Simulation summary

| compound | symmetry | theory | calculated band gap [eV] | experiment |
|---|---|---|---|---|
| La2PbO | P4/nmm, tetragonal | HSE06 | 0.00 | - |
| MnSn2O6 | Pbcn | HSE06 | 3.16 | - |
| phoenicochroite (Pb2CrO5) | - | DD-RSH-CAM with spin-orbit coupling | 3.46 | Pb2CrO5 (C2/m): band gap 2.4 eV (film, spectral photoconductivity) |
| ScAsTe | P4/nmm | r²SCAN+rVV10 | 0.00 | - |
| CuCd2GaTe4 | I-4 | HSEsol | 1.29 | - |
| AlSe | R-3m | G0W0 with spin-orbit coupling | 2.17 | - |
| MgHfO3 | R3c, rhombohedral | DD-r²SCANH with spin-orbit coupling | 8.16 | - |
| double perovskite NaLa2TaO6 | - | HSE06 | 5.70 | - |
| Zr3MoN6 | Cmc21, orthorhombic | TASK | 2.23 | - |
| LiTi4N5 | I4/m | PBEsol | 0.00 | - |
| TlGdSe2 | R-3m, rhombohedral | HSE06 | 1.88 | - |
| Bi2GeO5 | Pnma, orthorhombic | r²SCAN+rVV10 | 2.36 | Bi2GeO5 (orthorhombic, Cmc21): optical gap 3.35 eV (powder, nanostructure, from absorption edge near 370 nm, nanosheet microflowers, UV-vis diffuse reflectance) |